DFT results

orthorhombic Sn₃SiGe₄ in #38; r²SCAN+rVV10+SOC; theoretical band gap 0.00 eV
cubic Mg-Sc-Cu compound MgScCu₄ in #216; N12-SX; theoretical band gap 0.00 eV
monoclinic barium copper silver oxide (Ba₂CuAgO₃) in #8; r²SCAN+D4; theoretical band gap 1.89 eV
tetragonal KAg₂PTe₄ in #121; r²SCAN+D4 (remark: doubtful: the gap is so narrow that the bands may be crossed or inverted); theoretical band gap 0.09 eV
tetragonal zirconium ruthenium nitride (ZrRu₂N₃) in #123; r²SCAN+SOC; theoretical band gap 0.00 eV
monoclinic AlBN₂ in #6, under biaxial strain of +0.75% in the (100) plane; HSEsol; theoretical band gap 2.54 eV
monoclinic La-Rh compound LaRh in #11; HSE12+SOC; theoretical band gap 0.00 eV
rhombohedral strontium lead chloride (SrPbCl₄) in #166, 1/1 superlattice; v2-sregTM; theoretical band gap 4.36 eV
trigonal K₄SeSO₆ in #156, under biaxial strain of -3% in the (0001) plane; hybrid DFT (HSE06); theoretical band gap 5.84 eV
HfZr4 in Immm, +1% biaxial strain in the (010) plane; hybrid DFT (HSE06); theoretical band gap 0.00 eV
monoclinic W₂SeS₂Te in #8, -1% uniaxial deformation along [001]; HSE12s; theoretical band gap 0.85 eV
hcp Co in P63/mmc, +2% uniaxial strain along [1-100]; PBEsol+DMFT; theoretical band gap 0.00 eV; vs observed: unstrained Co (P63/mmc): band gap = 0 eV (a metal, no gap)
rhombohedral strontium lead sulfide (SrPbS₂) in #166; DD-r²SCANH; theoretical band gap 2.81 eV
rhombohedral sodium silver scandium chloride (NaAg₂ScCl₆) in #148, +2% uniaxial deformation along [11̄00]; hybrid DFT (HSE06) (remark: doubtful: the cell may not be fully relaxed); theoretical band gap 4.64 eV
trigonal MgCd₂S₂Te in #156, under 6 GPa pressure; hybrid DFT (HSE06); theoretical band gap 1.04 eV
tetragonal strontium calcium titanium nitride (SrCaTi₂N₄) in #99; hybrid DFT (HSE06); theoretical band gap 1.97 eV
triclinic manganese mercury telluride (Mn₃HgTe₄) in #1, -1.5% uniaxial deformation along [010]; hybrid DFT (HSE06); theoretical band gap 1.95 eV
rhombohedral silver copper bromide (AgCuBr₆) in #148; hybrid DFT (HSE06) (remark: doubtful: a missing or small moment may come from starting with too little spin, or none); theoretical band gap 0.00 eV
tetragonal cesium thallium bromide (Cs₄TlBr₅) in #79, under biaxial strain of +1% in the (001) plane; DFT (LDA); theoretical band gap 3.73 eV
orthorhombic Y₃SbSe₂ in #71, with the lattice vectors of Y₃SbTe₂; HSEsol; theoretical band gap 0.00 eV
rocksalt mercuric oxide; DFT (r2SCAN); theoretical band gap 0.00 eV; vs observed: HgO (Pnma): band gap = 1.9 eV (powder)
monoclinic niobium diarsenide in #12, under biaxial strain of +1.5% in the (100) plane; rSCAN; theoretical band gap 0.00 eV; vs observed: unstrained NbAs2 (C2/m): band gap = 0 eV (a metal, no gap)
trigonal Cu-Ga compound Cu₂Ga₃ in #164, +2.25% uniaxial deformation along [0001]; hybrid DFT (HSE06); theoretical band gap 0.00 eV
trigonal CV₂ in #164, uniaxial [112̄0] strain of +2.4%, laterally clamped; rVV10; theoretical band gap 0.00 eV; vs observed: unstrained VC0.5 (alloy, orthorhombic, Pbcn): band gap = 0 eV (a metal, no gap)